DFT results

Zn2Ga (space group Cmcm) by DFT-r2SCAN => bandwidth of hyperbolic dispersion 0.00 eV, mean interband ε″ (800–2500 nm) 58
A15 Nb3Pt (space group Pm-3n) by DFT-r2SCAN => volume per atom 17.3 Å³ per atom; vs lab value: volume 17.13 Å³/atom (diffraction)
Cs6CdO4 (space group P63mc) by r²SCAN+rVV10 => volume per atom 25.6 Å³ per atom
gamma-Li2BeSiO4 by DFT-r2SCAN => shear modulus 69.8 GPa, tensile modulus 174 GPa, Poisson ratio 0.25, ρ 2.65 g/cm³, K 114 GPa, Ranganathan–Ostoja-Starzewski anisotropy index 0.37; vs lab value: Li2BeSiO4 (liberite, Pc): density 2.688 g/cm³
CrVO4-type VPO4 (space group Cmcm) by r²SCAN+U shifted to the HSE06 gap => refractive index na at 589 nm 1.78, n (E ∥ b, λ = 589 nm) 1.99, index of refraction for c-polarized light (589 nm) 1.86
CaNiSiN (space group P4/nmm) by DFT-r2SCAN => mean atoms-in-molecules (AIM) basin volume for Ca 12.2 Å3, mean atoms-in-molecules (AIM) basin volume for Ni 14.2 Å3, mean atoms-in-molecules (AIM) basin volume for Si 11.4 Å3, mean atoms-in-molecules (AIM) basin volume for N 17.9 Å3
ZrTi2InC (space group P4/mmm) by DFT-r2SCAN => ratio of absorption cross-section to particle volume for a small sphere suspended in water at wavelengths of 400 to 700 nm 10 μm²/μm³, ratio of absorption cross-section to particle volume for a small sphere suspended in water at wavelengths of 700 to 1350 nm 5.0 μm²/μm³
Nb6AlSn (space group Pm-3) by DFT-r2SCAN => wavelength of the reflectance dip 490 nm, reflectivity at the bottom of the spectral dip 53 %
MgRu2Sb (space group Fm-3m) by DFT-r2SCAN => interband imaginary permittivity ε″ at 0.5 eV 10, interband imaginary permittivity ε″ at 0.75 eV 3.0, interband imaginary permittivity ε″ at 1 eV 1.5, interband imaginary permittivity ε″ at 1.25 eV 1.9, interband imaginary permittivity ε″ at 1.5 eV 4.1, interband imaginary permittivity ε″ at 2 eV 13
Ba2InBiSb (space group P21/m) by r²SCAN+rVV10 => 5p-projected local density of states at the Fermi level per eV per antimony atom 0.057
BaPd2SnSb (space group P4/nmm) by DFT-r2SCAN => plasma frequency ωp 4.05 eV, root mean square (RMS) electron velocity on the Fermi surface 5.41 ×10⁵ m/s, λ × ρ0 18.5 ×10⁻¹⁶ Ω m², minimum plasma frequency 2.33 eV, largest principal value of ωp 4.68 eV, resistivity × MFP along the best axis 13.8 ×10⁻¹⁶ Ω m²
La2Ni3Si6 (space group Cmmm) by DFT-r2SCAN (remark: metallic, and in good metals electrons carry most of the heat) => ratio of bulk to shear moduli (K/G) 1.51, longitudinal acoustic velocity 6.45 km/s, shear wave velocity 3.82 km/s, average speed of sound 4.24 km/s, characteristic Debye temperature Θ 495 K, amorphous limit of the lattice thermal conductivity 1.2 W/m-K
MgO (space group R-3m) by DFT-r2SCAN => calculated E_gap 4.99 eV; vs lab value: MgO (Fm-3m): band gap 7.8 eV
Sr2Pd4SnGe3 (space group P-4m2) by DFT-r2SCAN => electric field gradient Vzz at Sr 1.43 ×10²¹ V/m², asymmetry parameter η of the Sr EFG tensor 0.46, magnitude of CQ(Sr) 10.5 MHz, highest Sr NQR frequency 1.73 MHz, electric field gradient Vzz at Sn -17.6 ×10²¹ V/m², asymmetry parameter η of the Sn EFG tensor 0.00
PdAuZn6 (space group P4/mmm) by DFT-r2SCAN => R(450 nm) 69 %, R(550 nm) 71 %, R(633 nm) 77 %, R(650 nm) 77 %
C12H8F6O3 (space group P-1) by r²SCAN+rVV10 shifted to the HSE06 gap => zero-frequency electronic refractive index 1.67, optical dielectric constant 2.80, refractive index at a wavelength of 589 nm 1.71, Δn (long-wavelength limit) 0.346, birefringence value (Δn) at λ = 589 nm 0.400, constringence 21